Calculated properties

(001) Ti₂FeS₄ surface (space group C2/m), d_slab = 15.0 Å
functional: DFT (LDA)
remark: doubtful
surface energy per unit area: 1.90 J m⁻²

(001) TiCu₄S₄ surface (space group I-42m), d_slab = 5.2 Å
functional: DFT-PBEsol
ionization potential: 4.97 eV

YSc2In2N5 (space group C2/m)
functional: DFT-PBEsol
frequency of the lowest Γ-point optical mode (negative values denote imaginary frequencies): 113.7 cm⁻¹

(110) ordered Sn₀.₅Si₀.₅O₂ surface (space group I4₁/amd), d_slab = 11.6 Å
functional: DFT-PBE
theoretical minimum direct energy gap: 1.761 eV

Al₃BN₄ (space group P-6m2)
functional: HSE06@PBE
theoretical energy gap: 3.26 eV

InCl, (001) film, about 9 Å thick, with Ag for the outermost In
functional: DFT-HSE06
theoretical minimum direct energy gap: 2.961 eV

La3Sc (space group P63/mmc), (0001) surface, 8.5 Å film
functional: DFT (LDA)
surface energy per unit area: 1.01 J m⁻²

Ni2SiGe (space group Pmc21)
functional: r2SCAN+rVV10
theoretical energy gap: 0.00 eV

SnSi7 (space group Cmm2), neutral Si vacancy (site 2 of 5), 24-atom cell
functional: HSEsol
theoretical E_LUMO − E_HOMO: 0.062 eV

beta-GaSe (space group P63/mmc), sheet, 2 layers
functional: HSE06@PBE
theoretical energy gap: 2.24 eV
expt.: GaSe (P63/mmc): band gap 2.3 eV (film, 3 layers, 77 K, scanning tunnelling spectroscopy)

SnCuO2 (space group P4mm), sheet, 3 layers
functional: DFT (LDA)
remark: doubtful
work function φ: 5.26 eV

(001) orthorhombic BaH₂ surface, d_slab = 3.9 Å
functional: DFT-PBEsol
surface energy per unit area: 0.50 J m⁻²

ordered In₀.₅Ga₀.₅Se, 2D slab
functional: DFT-PBE
remark: doubtful
E_vac − E_CBM: 4.60 eV

Sn₂HfBa₃O₉ (space group P4/mmm), neutral H interstitial, 30-atom simulation cell
functional: DFT-r2SCAN
maximum atomic displacement in the host lattice: 0.302 Å

SbAs, film, in (11-20) orientation,, thickness ~10 Å, P replacing the outermost Sb atoms
functional: DFT-HSE06
remark: doubtful: the step to a band edge, which was taken from another method's bands, may not hold here
theoretical energy gap: 0.00 eV

(010) Al₂PtTa surface (space group Pmc2₁), d_slab = 5.7 Å
functional: DFT-r2SCAN
density of states within about 0.2 eV of the Fermi energy: 0.995 states/eV per atom